Computed values

[DFT-r2SCAN] double perovskite Ca2CoTeO6, antiferromagnetic order between adjacent (001) planes: mass density = 5.124 g/cm3, nearest-neighbor distance averaged over all atoms = 2.027 Å
[rMS-RPBEl] RuCuZn2 (space group P42/mmc): mean density of states in a window of roughly ±0.4 eV centred on EF = 0.531 states/eV per atom, spin polarization ratio near the Fermi energy = -16.15 %, largest local magnetic moment (spin contribution) = 0.825 μ_B
[r²SCAN+D3(BJ)] Hf2Zr2NbS10 (space group P3m1), -0.5% biaxial strain in the (0001) plane: mean density of states in a window of roughly ±0.4 eV centred on EF = 0.190 states/eV per atom, E(ε) − E(0) = 0.695 meV atom⁻¹, average in-plane normal stress (+ tensile, − compressive) = -0.910 GPa
[optB88-vdW] LuScCu2O2Se2 (space group P4mm, No. 99), at 10 GPa: calculated energy band gap = 1.42 eV
[DFT-r2SCAN] wurtzite GaSb (space group P63mc, No. 186): elastic constant C33 = 123.1 GPa, elastic constant C44 = 27.84 GPa, Poisson's ratio (Voigt–Reuss–Hill average) = 0.244, Vickers hardness (empirical model) = 5.005 GPa, polycrystalline longitudinal elastic wave velocity vl = 4.214 km s⁻¹, polycrystalline transverse sound velocity = 2.451 km s⁻¹; vs experimental value: GaSb (F-43m): microindentation hardness = 469 kgf/mm², longitudinal speed of sound = 4.3 km/s, transverse speed of sound = 2.52 km/s; GaSb (sphalerite, F-43m): Poisson's ratio = 0.3
[DFT-HSE06] Cs4ZnCdSb2H2 (space group Pm, No. 6): calculated energy band gap = 1.90 eV
[PBEsol+DMFT] YCuO3 (space group R-3c, No. 167): max. long-lived d moment (PM state) = 0.131 μ_B, largest equal-time local magnetic moment of any d shell = 0.950 μ_B, effective mass enhancement = 1.347
[DFT-PBEsol] As3N5 (space group C2/c, No. 15), at 15 GPa: conduction-band effective mass = 0.29 m₀
[DFT-r2SCAN] Y3Ni4Ge4 (space group Immm, No. 71): volume per atom = 16.7 Å³/atom
[HISS] ZrNb (space group Pmm2, No. 25), keeping the TaNb lattice: calculated energy band gap = 0.00 eV
[TM] AgNbO3 (space group C2/m, No. 12): optical absorption threshold at 10 per micron = 2.872 eV, 589 nm reflectivity = 21.73 %, index of refraction n for 589 nm light = 2.746, extinction coefficient k at 589 nm = 0.004, index of refraction n for 193 nm light = 2.168, extinction coefficient k at 193 nm = 1.125
[CHGNet 0.3.0 (machine-learned potential)] SnSiO4 (space group P312, No. 149), (0001) plane strained biaxially by +1.5%: volume per atom = 20.3 Å³/atom
[DFT-HSE06] HfAuAg4 (space group F-43m, No. 216), keeping the HfAuCu4 lattice: mean density of states in a window of roughly ±0.2 eV centred on EF = 0.452 states/eV per atom
[r²SCAN+rVV10] Nb4W2CoCu (space group R-3m, No. 166): mean density of states in a window of roughly ±0.2 eV centred on EF = 0.680 states/eV per atom, spin polarization ratio near the Fermi energy = 25.58 %, largest local magnetic moment (spin contribution) = 1.627 μ_B
[DFT-r2SCAN] AuSbO2 (space group R-3m), -1% biaxial strain in the (0001) plane (remark: doubtful: the gap is so narrow that the bands may be crossed or inverted): calculated smallest direct gap = 1.820 eV
[DFT-PBEsol] SrV10O15 (space group Cmce, No. 64), under uniaxial strain of +3% in the [010] direction: volume per atom = 9.8 Å³/atom; vs experimental value: unstrained SrV10O15 (Cmce): volume = 10.29 Å³/atom (diffraction)